Simulation summary

Within r2SCAN0, Ba9SrTi10O30 (P4) is found to have a calculated energy gap of 4.43 eV.

NbFeSb (F-43m) was studied in BEEF-vdW, where its Nb spin moment equals 0.00 μB and its Fe spin moment equals 0.00 μB.

Within MS2, cubic lead(II) fluoride is found to have a mean atomic volume of 17.1 A^3/atom. Measurements on it find a volume of 17.46 Å³/atom (diffraction).

Within revPBE, Bi2Hg3S2Cl8 (C2/m) is found to have a calculated smallest valence-to-conduction band separation at the same k-point of 2.44 eV. In experiments on it, the optical gap is 3.26 eV (at an unstated temperature, by optical measurement).

spinel cadmium chromium sulfide (Fd-3m) was studied in r2SCAN+D3 (remark: D3 may have made this false), where its mean atomic volume equals 19.1 A^3/atom. As measured, it has a volume of 19.05 Å³/atom (diffraction).

Within AM05, bcc chromium metal is found to have a calculated energy gap of 0.00 eV. As measured, it has a band gap of 0 eV (bcc, a metal, no gap).

rocksalt lanthanum antimonide (Fm-3m) was studied in r2SCAN, where its unit-cell parameter a equals 6.566 Å. In the lab, LaSb (Fm-3m) shows a = 6.49 Å (rock salt).

green phase BaHo2CuO5 was studied in B3LYP (remark: in its own antiferromagnetic order; 4f moments left out), where its magnetization M equals 0.00 μB per atom.